{"compound": "ordered Ba0.5Sr0.5O", "system": "thin (11-20)-oriented layer, ~8 Å thick ({110} of the parent cubic lattice)", "method": "HSE06@PBE", "calculated VBM–CBM gap [eV]": 3.03}
{"compound": "natroxalate (NaCO2)", "system": "(001) surface, 15.6 Å slab", "method": "PBEsol", "calculated VBM–CBM gap [eV]": 0.00}
{"compound": "TiNbO4", "space_group": "Cmmm", "system": "(100) surface, 9.9 Å slab", "method": "optB86b-vdW+U", "calculated VBM–CBM gap [eV]": 0.00}
{"compound": "ordered Ge0.8Si0.2", "space_group": "C2/m", "system": "(100) surface, hydrogen-terminated film, 5.7 Å thick", "method": "PBEsol", "calculated VBM–CBM gap [eV]": 1.63, "experiment": "bulk Ge0.8Si0.2 (alloy, Fd-3m): band gap = 0.86 eV (single crystal)"}
{"compound": "SmCd", "space_group": "Pm-3m", "system": "(110) surface, 5.5 Å slab", "method": "PBEsol", "calculated VBM–CBM gap [eV]": 0.00}
{"compound": "ordered Sn0.5Ge0.5O2", "space_group": "I-4m2", "system": "(100) surface, 5.9 Å slab", "method": "r2SCAN", "calculated VBM–CBM gap [eV]": 1.76}
{"compound": "InGaAlAs3", "space_group": "P3m1", "system": "(11-20) surface, 6.2 Å slab", "method": "revTPSS", "calculated VBM–CBM gap [eV]": 0.33}
{"compound": "ordered In0.75Ga0.25Te0.5Se0.5", "space_group": "C2", "method": "r2SCAN", "calculated VBM–CBM gap [eV]": 0.50}
{"compound": "AuSn2", "space_group": "I4/mmm", "system": "(001) surface, 12.9 Å slab", "method": "LDA", "calculated VBM–CBM gap [eV]": 0.00, "experiment": "bulk AuSn2 (Pbca): band gap = 0 eV (a metal, no gap)"}
{"compound": "Sc2AlN3", "space_group": "C2/m", "system": "(100) surface, 13.8 Å slab", "method": "PBE", "calculated VBM–CBM gap [eV]": 0.64}
{"compound": "HgGeNAs", "space_group": "P3m1", "method": "TPSS", "calculated VBM–CBM gap [eV]": 0.00}
{"compound": "Ga7As3PSb3", "space_group": "P1", "method": "HSEsol", "calculated VBM–CBM gap [eV]": 0.80}
{"compound": "Os", "space_group": "Cmcm", "method": "WC", "calculated VBM–CBM gap [eV]": 0.00, "experiment": "Os (phase not stated): band gap = 0 eV (a metal, no gap)"}
{"compound": "cubic BAs", "space_group": "F-43m", "system": "(110) surface, 13.5 Å slab", "method": "LAK", "calculated VBM–CBM gap [eV]": 0.75, "experiment": "BAs (cubic, F-43m): band gap = 2.1 eV (single crystal, (110) face, approximate, interior of cleaved surface, p-type, possible tip-induced band bending, scanning tunnelling spectroscopy)"}
{"compound": "GeSSe", "space_group": "P3m1", "method": "HSE06", "calculated VBM–CBM gap [eV]": 0.73}
{"compound": "ordered InP0.5As0.5", "space_group": "I-42d", "system": "(110) surface, 8.6 Å slab", "method": "r2SCAN", "calculated VBM–CBM gap [eV]": 1.38}
{"compound": "PdPtF6", "space_group": "R-3", "system": "(11-20) surface, 10.5 Å slab", "method": "r2SCAN", "remark": "doubtful: the gap is so narrow that the bands may be crossed or inverted", "calculated VBM–CBM gap [eV]": 0.08}
{"compound": "LuIn3", "space_group": "Pm-3m", "system": "(111) surface, 5.2 Å slab", "method": "revPBE+D3(BJ)", "calculated VBM–CBM gap [eV]": 0.00, "experiment": "bulk LuIn3 (AuCu3 type, Pm-3m): band gap = 0 eV (a metal, no gap)"}
{"compound": "GeO2", "space_group": "C2/m", "system": "(001) surface, 12.8 Å slab", "method": "r2SCAN+D3(BJ)", "calculated VBM–CBM gap [eV]": 2.17, "experiment": "bulk GeO2 (rutile, P42/mnm): band gap = 4.6 eV"}
{"compound": "Si2GeN4", "space_group": "P21/m", "system": "(010) surface, 7.4 Å slab", "method": "LDA", "calculated VBM–CBM gap [eV]": 1.02}
{"compound": "Li2SnN2", "space_group": "P-3m1", "system": "(10-11) surface, 10.1 Å slab", "method": "PW91", "calculated VBM–CBM gap [eV]": 1.11}
{"compound": "ordered Hf0.5Zr0.5SnS4", "space_group": "Pm", "system": "freestanding sheet, 2 monolayers", "method": "LDA", "calculated VBM–CBM gap [eV]": 1.10}
{"compound": "rutile-type CaBr2", "method": "PBE", "calculated VBM–CBM gap [eV]": 4.45}
{"compound": "thortveitite-type Y2Si2O7", "system": "(110) surface, 16.1 Å slab", "method": "PBE0@PBE", "calculated VBM–CBM gap [eV]": 6.74}
{"compound": "ordered In0.25Ga0.25Al0.5N", "space_group": "P3m1", "method": "HSE06@PBE", "calculated VBM–CBM gap [eV]": 2.15}
{"compound": "ordered W0.5Mo0.5O3", "space_group": "Pmn21", "system": "freestanding sheet, 2 monolayers", "method": "r2SCAN0", "calculated VBM–CBM gap [eV]": 3.40}
{"compound": "GaAlSe3", "space_group": "R3c", "method": "HSE06@PBE", "calculated VBM–CBM gap [eV]": 0.92}
{"compound": "InGeSbTe4", "space_group": "R3m", "method": "r2SCAN+rVV10", "calculated VBM–CBM gap [eV]": 0.00}
{"compound": "4H hexagonal Ag", "system": "(0001) surface, 16.9 Å slab", "method": "PBE", "calculated VBM–CBM gap [eV]": 0.00, "experiment": "bulk Ag (Fm-3m): band gap = 0 eV (a metal, no gap)"}
{"compound": "Si3GeC2", "space_group": "Cc", "system": "(010) surface, 5.0 Å film", "method": "HSEsol", "calculated VBM–CBM gap [eV]": 0.00}
{"compound": "Ti4CN", "space_group": "I-4m2", "method": "PBE", "calculated VBM–CBM gap [eV]": 0.00}
{"compound": "ordered LiTa0.5Nb0.5O3", "space_group": "R3", "method": "GW (G0W0 from PBE)", "calculated VBM–CBM gap [eV]": 5.97}